Simulation summary

1. ordered Cd0.2Zn0.8S (#160): PW91 theoretical Eg^dir 1.683 eV; vs expt.: Cd0.2Zn0.8S (alloy, F-43m): band gap 3.25 eV (film, 190 nm, optical absorption)
2. Hf3SnO4H6 (#225), under 12 GPa pressure: PBE0@PBE theoretical Eg^dir 2.593 eV
3. Nb2O5 (#65): r²SCAN theoretical Eg^dir 2.483 eV; vs expt.: Nb2O5 (orthorhombic, Pbam): band gap 3.5 eV
4. ordered PbSe0.125Te0.875 (#12), -0.8% uniaxial deformation along [010]: LDA theoretical Eg^dir 0.478 eV
5. ZnMg2O3 (#164): LDA theoretical Eg^dir 2.988 eV
6. cinnabar HgTe: GW (G0W0@PBE) theoretical Eg^dir 0.840 eV; vs expt.: HgTe (F-43m): band gap 0.0 eV (300 K)
7. ordered Sc0.75In0.25N (#166), under biaxial strain of -2% in the (0001) plane: LAK theoretical Eg^dir 2.113 eV
8. MoCrO6, ultrathin sheet, +0.5% in-plane biaxial strain: HSE06 theoretical Eg^dir 2.812 eV
9. ordered Si0.625Ge0.375 (#215), under 2 GPa pressure: HSE06 theoretical Eg^dir 1.002 eV
10. ordered CdSe0.5Te0.5 (#8), under biaxial strain of -2% in the (001) plane: HSE06@PBE theoretical Eg^dir 1.065 eV
11. KClF4 (#140), at the lattice parameters of KBrF4: HSE06@PBE theoretical Eg^dir 5.493 eV
12. AgGaTe2 (I-42d): WC theoretical Eg^dir 0.253 eV; vs expt.: band gap 1.32 eV (chalcopyrite, direct)
13. BP (#187), under biaxial strain of -2% in the (0001) plane: HSE06@PBE theoretical Eg^dir 1.147 eV; vs expt.: BP (F-43m): smallest direct gap 4.25 eV (film, photo- and electroreflectance)
14. PtP2SnSe6 (C2), +1% uniaxial strain along [001], other dimensions held: HSE06@PBE theoretical Eg^dir 1.336 eV
15. Pb2ZrSnO6 (P4/mmm): PBEsol theoretical Eg^dir 2.325 eV
16. zincblende GaN, +2.25% uniaxial deformation along [111]: PBE theoretical Eg^dir 1.376 eV; vs expt.: unstrained GaN (cubic, F-43m): band gap 3.3 eV
17. ZnCl2, ultrathin sheet, -2% in-plane biaxial strain: AM05 theoretical Eg^dir 4.539 eV
18. ZrHfSn2O6 (#225), at the lattice parameters of Sn2HfTiO6: PBEsol theoretical Eg^dir 1.617 eV
19. Cd3Bi2S2Cl8 (C2/m): LDA (VWN) theoretical Eg^dir 2.646 eV
20. m-ZrO2: PW91 theoretical Eg^dir 3.710 eV; vs expt.: smallest direct gap 5.3 eV (monoclinic, electron energy loss spectroscopy)
21. SnZnO2 (#99): PBE0@PBE theoretical Eg^dir 3.296 eV
22. GaIn2BiO6 (#146): WC theoretical Eg^dir 2.387 eV
23. K2InBiI6 (Fm-3m): revPBE (remark: doubtful: the gap is so narrow that the bands may be crossed or inverted) theoretical Eg^dir 0.064 eV
24. AlTlSe2 (#140), under biaxial strain of +1.5% in the (100) plane: mBJ theoretical Eg^dir 1.101 eV